[PBEsol] low cristobalite (SiO2), at 4 gigapascals: volume strain εV = -18.79 %
[rev-vdW-DF2] hexagonal BN, ε_[11-20] = +2%, uniaxial: calculated smallest valence-to-conduction band gap at the same k-point = 3.503 eV; vs experiment: BN (hexagonal layered, P63/mmc): smallest direct gap = 6.36 eV (film, 300 K, photocurrent excitation spectroscopy)
[MACE-MPA-0 (machine-learned potential)] AlGa2SbAs2 (space group Pm, monoclinic): V/N = 25 A^3/atom
[PBE] CuCoRu2 (space group Pmmm, orthorhombic), +1.5% biaxial strain parallel to (001) (remark: doubtful): DOS within ~0.2 eV of EF = 1.377 states/eV per atom, average Fermi velocity = 2.959 10⁵ m/s